| formula | space group | system | observed | theory | remark | result |
|---|---|---|---|---|---|---|
| L12 Al3Lu | Pm-3m | in the LuGa3 lattice | - | GGA-PBEsol | - | Poisson's ratio (Voigt–Reuss–Hill average) 0.182; polycrystalline longitudinal sound velocity 5.534 km/s; polycrystalline shear wave velocity 3.452 km/s; elastic Debye temperature θD 434.6 K |
| alpha′-Ag3In | - | - | - | GGA-PBE | - | Poisson's ratio (Voigt–Reuss–Hill average) 0.380; polycrystalline longitudinal sound velocity 3.338 km/s; polycrystalline shear wave velocity 1.466 km/s; elastic Debye temperature θD 184.7 K |
| AgCs2I6Y | Fm-3m | - | - | GGA-PBEsol | doubtful | Poisson's ratio (Voigt–Reuss–Hill average) 0.330; polycrystalline longitudinal sound velocity 2.607 km/s; polycrystalline shear wave velocity 1.312 km/s; elastic Debye temperature θD 126.1 K |
| sylvite (muriate of potash) | - | - | Poisson's ratio = 0.27 (cubic, polycrystal, 293 K), longitudinal speed of sound = 3.92 km/s (300 K, isotropic average from single-crystal constants), transverse speed of sound = 2.196 km/s (rock salt, single crystal, 298 K, Hill average of single-crystal elastic constants, ultrasonic pulse), Debye temperature = 230 K (sylvite) | GGA-PBEsol | - | Poisson's ratio (Voigt–Reuss–Hill average) 0.273; polycrystalline longitudinal sound velocity 3.965 km/s; polycrystalline shear wave velocity 2.217 km/s; elastic Debye temperature θD 235.3 K |
| scandium(III) nitride | Fm-3m | in the InN lattice | unstrained ScN (Fm-3m): Debye temperature = 721 K | r²SCAN | - | Poisson's ratio (Voigt–Reuss–Hill average) 0.153; polycrystalline longitudinal sound velocity 8.845 km/s; polycrystalline shear wave velocity 5.662 km/s; elastic Debye temperature θD 794.5 K |
| cubic perovskite lead metagermanate | - | - | - | r²SCAN | - | Poisson's ratio (Voigt–Reuss–Hill average) 0.243; polycrystalline longitudinal sound velocity 6.256 km/s; polycrystalline shear wave velocity 3.646 km/s; elastic Debye temperature θD 537.1 K |
| zinc-blende SiGe | F-43m | - | - | r²SCAN | - | Poisson's ratio (Voigt–Reuss–Hill average) 0.207; HV (empirical estimate) 9.568 GPa; polycrystalline longitudinal sound velocity 6.628 km/s; polycrystalline shear wave velocity 4.028 km/s; elastic Debye temperature θD 477.1 K |
| HfNF | F-43m | - | - | PBE+U | - | Poisson's ratio (Voigt–Reuss–Hill average) 0.327; polycrystalline longitudinal sound velocity 6.024 km/s; polycrystalline shear wave velocity 3.054 km/s; elastic Debye temperature θD 449.8 K |
| LaPb3 | Pm-3m | - | - | DFT-LDA | - | Poisson's ratio (Voigt–Reuss–Hill average) 0.317; polycrystalline longitudinal sound velocity 2.872 km/s; polycrystalline shear wave velocity 1.487 km/s; elastic Debye temperature θD 163.0 K |
| FeSi-type OsSi | P213 | - | - | GGA-PBEsol | - | Poisson's ratio (Voigt–Reuss–Hill average) 0.339 |
| cubic AlBiO3 | - | - | - | GGA-PBE | - | Poisson's ratio (Voigt–Reuss–Hill average) 0.246; polycrystalline longitudinal sound velocity 6.298 km/s; polycrystalline shear wave velocity 3.656 km/s; elastic Debye temperature θD 544.4 K |
| magnesium telluride | F-43m | - | - | DFT-LDA | - | Poisson's ratio (Voigt–Reuss–Hill average) 0.357; polycrystalline longitudinal sound velocity 3.753 km/s; polycrystalline shear wave velocity 1.768 km/s; elastic Debye temperature θD 186.1 K |
| diamond-cubic germanium | - | - | Poisson's ratio = 0.278 (cubic), microindentation hardness = 800 kgf/mm² (single crystal), longitudinal speed of sound = 5.41 km/s, transverse speed of sound = 3.1 km/s (293 K), Debye temperature = 370 K (diamond structure, approximate value) | DFT-LDA | - | Poisson's ratio (Voigt–Reuss–Hill average) 0.215; HV (empirical estimate) 7.622 GPa; polycrystalline longitudinal sound velocity 5.064 km/s; polycrystalline shear wave velocity 3.052 km/s; elastic Debye temperature θD 357.2 K |
| Hf3N4Zr | Pm-3m | - | - | DFT-LDA | - | Poisson's ratio (Voigt–Reuss–Hill average) 0.252; polycrystalline longitudinal sound velocity 6.553 km/s; polycrystalline shear wave velocity 3.774 km/s; elastic Debye temperature θD 557.1 K |
| cubic titanium disulphide | Fd-3m | - | TiS2 (P-3m1): Debye temperature = 234 K (calorimetric, from T^3 term below 7 K, low-temperature heat capacity) | GFN1-xTB (tight binding) | - | Poisson's ratio (Voigt–Reuss–Hill average) 0.246; polycrystalline longitudinal sound velocity 4.089 km/s; polycrystalline shear wave velocity 2.372 km/s; elastic Debye temperature θD 294.9 K |
| cobalt monoaluminide | P213 | - | CoAl (Pm-3m): Debye temperature = 630 K (calorimetric, adiabatic low-temperature calorimetry) | GGA-PBEsol | - | Poisson's ratio (Voigt–Reuss–Hill average) 0.281; polycrystalline longitudinal sound velocity 7.036 km/s; polycrystalline shear wave velocity 3.885 km/s; elastic Debye temperature θD 567.1 K |
| LiGa3 | Pm-3m | - | - | BLYP | - | Poisson's ratio (Voigt–Reuss–Hill average) 0.375; polycrystalline longitudinal sound velocity 2.958 km/s; polycrystalline shear wave velocity 1.324 km/s; elastic Debye temperature θD 166.2 K |
| strontium titanium oxide | Pm-3m | in the SrNbO3 lattice | SrTiO3 (Pm-3m): Debye temperature = 433 K (oxygen-deficient, n-type); SrTiO3 (perovskite, Pm-3m): longitudinal speed of sound = 8.03 km/s (isotropic aggregate); unstrained SrTiO3 (Pm-3m): Poisson's ratio = 0.24; unstrained SrTiO3 (perovskite, cubic, Pm-3m): transverse speed of sound = 4.778 km/s (298 K, Hill average of single-crystal constants, ultrasonic pulse) | GGA-PBE | - | Poisson's ratio (Voigt–Reuss–Hill average) 0.201; polycrystalline longitudinal sound velocity 6.989 km/s; polycrystalline shear wave velocity 4.275 km/s; elastic Debye temperature θD 591.6 K |
| BiSn | Fm-3m | - | - | GGA-PBEsol | - | Poisson's ratio (Voigt–Reuss–Hill average) 0.306; polycrystalline longitudinal sound velocity 3.111 km/s; polycrystalline shear wave velocity 1.645 km/s; elastic Debye temperature θD 175.2 K |
| GeO4Si | F-43m | - | - | r²SCAN | - | Poisson's ratio (Voigt–Reuss–Hill average) 0.358; polycrystalline longitudinal sound velocity 9.024 km/s; polycrystalline shear wave velocity 4.239 km/s; elastic Debye temperature θD 535.2 K |
| SrPt2 | Fd-3m | - | - | GGA-PBEsol | - | Poisson's ratio (Voigt–Reuss–Hill average) 0.310; polycrystalline longitudinal sound velocity 3.986 km/s; polycrystalline shear wave velocity 2.090 km/s; elastic Debye temperature θD 258.8 K |
| barium aluminum tantalate | Fm-3m | initial space group: Fm-3m | - | DFT-LDA | - | Poisson's ratio (Voigt–Reuss–Hill average) 0.254; polycrystalline longitudinal sound velocity 6.604 km/s; polycrystalline shear wave velocity 3.794 km/s; elastic Debye temperature θD 543.9 K |
| lead sulphide | Fm-3m | in the PbSe lattice | unstrained PbS (Fm-3m): Poisson's ratio = 0.28 (300 K, ultrasonic pulse-echo) | DFT-LDA | - | Poisson's ratio (Voigt–Reuss–Hill average) 0.207 |
| YAg3B | Pm-3m | on the lattice of YRh3B | - | GGA-PBEsol | - | Poisson's ratio (Voigt–Reuss–Hill average) 0.384; polycrystalline longitudinal sound velocity 5.925 km/s; polycrystalline shear wave velocity 2.572 km/s; elastic Debye temperature θD 356.4 K |